{"formula": "hexagonal Ru2Co (11-20) surface", "sg": "P-6m2", "case": "4.0 Å slab", "xc": "r²SCAN+rVV10", "remark": "doubtful: it includes the strain energy of another functional's geometry", "surface energy per unit area [J m⁻²]": 3.24}
{"formula": "orthorhombic CdHgOSe", "sg": "Pca21", "xc": "MACE-MPA-0 (machine-learned potential)", "lowest q = 0 optical phonon frequency ν_opt (minus sign if imaginary) [cm^-1]": 27.55}
{"formula": "cubic Rb2NaRuF6", "sg": "Fm-3m", "xc": "r2SCAN meta-GGA", "magnetic moment [Bohr magnetons per atom]": 0.10}
{"formula": "monoclinic Sr2HfPtO6", "sg": "C2/m", "case": "neutral Pt interstitial (Pt_i), 30-atom supercell", "xc": "HSE06 hybrid DFT", "calculated widest DOS gap near the Fermi level E_F [eV]": 2.119, "calculated E_gap (HOMO-LUMO) [eV]": 2.119}
{"formula": "cubic MgFeRhPt", "sg": "F-43m", "xc": "HSE06 hybrid DFT", "calculated E_gap [eV]": 0.00}
{"formula": "monoclinic LaGa3 (001) surface", "sg": "C2/m", "case": "20.8 Å slab", "xc": "HSE06 hybrid DFT", "WF [eV]": 3.95}
{"formula": "cubic Sc4Rh7Ge6", "sg": "Im-3m", "case": "Mg at the Sc position (MgSc), site fraction 1/8", "xc": "r²SCAN-L", "remark": "doubtful: it includes the strain energy of another functional's geometry", "substitutional energy [eV]": 1.40}
{"formula": "tetragonal In3Ga2Te5 (110) surface", "sg": "I4/mmm", "case": "12.1 Å slab", "xc": "r2SCAN meta-GGA", "mean distance to the closest neighbouring atom [Å]": 2.953, "vertical distance between the film's topmost and bottommost nuclei [Å]": 9.934, "minimum interatomic distance [Å]": 2.818}
{"formula": "monoclinic Mg4In4Ga", "sg": "Cm", "xc": "MS-PBEl", "remark": "doubtful: it includes the strain energy of another functional's geometry", "enthalpy of mixing ΔH_mix from the I4/mmm end members Mg8Ga and In8Ga [meV atom⁻¹]": -98.78}
{"formula": "monoclinic Hf5Se7Te3", "sg": "Cm", "case": "neutral Te interstitial (Te_i), 30-atom supercell", "xc": "HISS+SOC", "calculated widest DOS gap near the Fermi level E_F [eV]": 0.440, "calculated E_gap (HOMO-LUMO) [eV]": 0.440}
{"formula": "monoclinic Sb3AsTe3", "sg": "C2/m", "case": "neutral antisite Sb on the As sublattice (SbAs), 42-atom supercell", "xc": "HSE12s", "density of states within about 0.4 eV of the Fermi energy [states/eV per atom]": 0.120}
{"formula": "WSi2C3", "sg": "Imm2", "case": "(100) surface, 4.6 Å film", "xc": "optB88-vdW", "WF [eV]": 4.99}
{"formula": "monoclinic Ba2AlSiP (010) surface", "sg": "P21/m", "case": "17.3 Å slab", "xc": "optB88-vdW", "ionization energy [eV]": 3.15}
{"formula": "orthorhombic Ga5P3Sb2 (010) surface", "sg": "Imm2", "case": "10.1 Å slab", "xc": "MS-B86bl", "ionization energy [eV]": 4.61}
{"formula": "wurtzite-derived Zn2PN3", "case": "Sb at the P position (SbP), 25% Sb-doped", "measured": "undoped Zn2PN3 (Cmc21): band gap = 3.8 eV (powder, 295 K, diffuse reflectance)", "xc": "DFT (PBEsol)", "calculated widest DOS gap near the Fermi level E_F [eV]": 1.740, "calculated E_gap (HOMO-LUMO) [eV]": 1.740}
{"formula": "NbRhNi4", "sg": "F-43m", "case": "neutral Rh-on-Nb antisite, 24-atom cell", "xc": "MS2", "density of states within about 0.4 eV of the Fermi energy [states/eV per atom]": 0.785, "spin polarisation near the Fermi level [%]": -22.33, "total spin magnetic moment of the cell [μB]": 10.21, "maximum spin magnetic moment on a single atom [μB]": 0.687}
{"formula": "MgNi2", "sg": "Fd-3m", "case": "Co substituting for Ni, 1 in 16", "xc": "DFT (PBEsol)", "cell length a [Å]": 6.728, "average nearest-neighbor distance at the 6-coordinate dopant site [Å]": 2.357, "relative change in volume per atom [%]": -0.036}
{"formula": "BaRhB", "sg": "P4/nmm", "case": "(101) surface, 10.8 Å film", "xc": "r2SCAN meta-GGA", "remark": "doubtful", "density of states within about 0.2 eV of the Fermi energy [states/eV per atom]": 0.655}
{"formula": "Zr2In", "sg": "P63/mmc", "xc": "optB88-vdW", "density of states within about 0.2 eV of the Fermi energy [states/eV per atom]": 1.114}
{"formula": "orthorhombic NbTe5", "sg": "Cmcm", "case": "Hf at the Nb position (HfNb), site fraction 1/6", "xc": "optB88-vdW", "remark": "doubtful: it includes the strain energy of another functional's geometry", "substitutional energy [eV]": -1.52}
{"formula": "hexagonal IrCo2Ni (11-20) surface", "sg": "P-6m2", "case": "7.8 Å slab", "xc": "HSE03", "magnetic moment [Bohr magnetons per atom]": 1.42}
{"formula": "tetragonal Sr2AlNbO6 (strontium aluminum niobate)", "sg": "I4/m", "case": "neutral O monovacancy (VO) (site 1 of 2), 40 atoms per supercell, pure elements as reference", "xc": "HSE06 hybrid DFT", "remark": "doubtful: it includes the strain energy of another functional's geometry", "energy of formation [eV]": 6.61}
{"formula": "Fe5Ge3", "sg": "Im-3m", "xc": "PBEsol+DMFT", "maximum dynamically screened moment of a d shell in the paramagnetic state [μB]": 2.312, "highest instantaneous on-site magnetic moment of the d electrons [μB]": 2.570}
{"formula": "As2Te3", "case": "neutral As-on-Te antisite (6-fold site) in a sheet, 35-atom cell, As-rich", "xc": "revTPSS", "remark": "doubtful: it includes the strain energy of another functional's geometry", "energy of formation [eV]": 0.79}